Simulation summary

DFT (r2SCAN) predicts that face-centered cubic Al has a mean atomic volume of 15.8 A^3/atom. Experiment gives it a volume of 16.41 Å³/atom (diffraction).
r2SCAN+rVV10 predicts that Mg5Te4S (I-4m2) (remark: without LO-TO splitting) has a maximum zone-center phonon frequency (no LO-TO splitting) of 318 cm^-1.
DFT-PBEsol predicts that Rb2S3 (Cmc21) has a G of 9 GPa and a modulus of elasticity in tension of 22 GPa.
hybrid DFT (HSE06) gives 3R-CuFeO2 a net magnetization of 1.25 μB per atom. Experiment gives it a saturation moment per atom of 1.25 μB (delafossite, rhombohedral, powder, in a saturating field, 8 K, pulsed-field magnetization).
DFT (r2SCAN) gives cubic Zr7Te (Fm-3m, cubic) a formation enthalpy of -0.18 eV/atom.
Boltzmann equation in r2SCAN+rVV10 predicts that B20 RuGe (P213) has a proportion of κ_lat due to interband phonon tunnelling at 300 K (r2SCAN with vdW interactions) of 1.70 %, a r2SCAN Boltzmann-transport lattice thermal conductivity anisotropy (highest/lowest direction) at 300 K of 1.00, a lattice contribution to the thermal conductivity along the least conducting axis at 300 K, calculated by solving the BTE with the r²SCAN functional of 9.19 W/m·K, a mean relative phonon linewidth at 300 K (dispersion-corrected r2SCAN) of 0.7 % and a r2SCAN BTE lattice thermal conductivity at 300 K, averaged over x, y and z of 9.19 W/m·K.
DFT (r2SCAN) gives the (100) facet of orthorhombic BaTa2O6 (Pbam, orthorhombic) an ionization potential of 6.08 eV.
r2SCAN+rVV10 predicts that Sr4GeN4 (P-1) (no spin) has a formation enthalpy of -0.83 eV/atom.
DFT (r2SCAN) gives monoclinic ZrSi2O6 (C2/c, monoclinic) a highest zone-centre vibrational wavenumber excluding the longitudinal-optical (LO) shift of 1109 cm^-1, an IR intensity ratio I_max(770–1250 cm⁻¹)/I_total(full spectrum) of 20 %, an integrated molar absorption coefficient of the strongest IR line from 770 to 1250 cm⁻¹ of 1843 km/mol per formula unit and an integrated infrared intensity per unit volume over the 770–1250 cm⁻¹ region of 48.64 km/mol per Å³.
DD-RSH-CAM with spin-orbit coupling predicts that orthorhombic Bi2WO6 (Pca21, orthorhombic) has a calculated bandgap difference (lowest direct − fundamental, DD-RSH-CAM) of 0.02 eV.
Boltzmann equation in the hybrid HSE06 predicts that orthorhombic Ca2Si (Pnma, orthorhombic) has a relative weight of the Wigner coherence term in κ_lat at 300 K (BTE with the HSE06 hybrid functional) of 11.89 %, a highest-to-lowest directional ratio of lattice thermal conductivity κl at 300 K obtained by solving the BTE with HSE06 of 1.11, a min. principal κL (300 K, BTE, HSE06) of 2.26 W/m·K, a mode-averaged phonon linewidth normalized by frequency at 300 K with the HSE06 hybrid functional of 2.1 % and a direction-averaged lattice thermal conductivity κ_lat at 300 K from the HSE06 phonon BTE of 2.42 W/m·K.
DFT (LDA) predicts that the (101) facet of orthorhombic Li3Sr3Ni4N4 (Immm, orthorhombic) (no spin) has a specific surface energy of 0.99 J/m^2.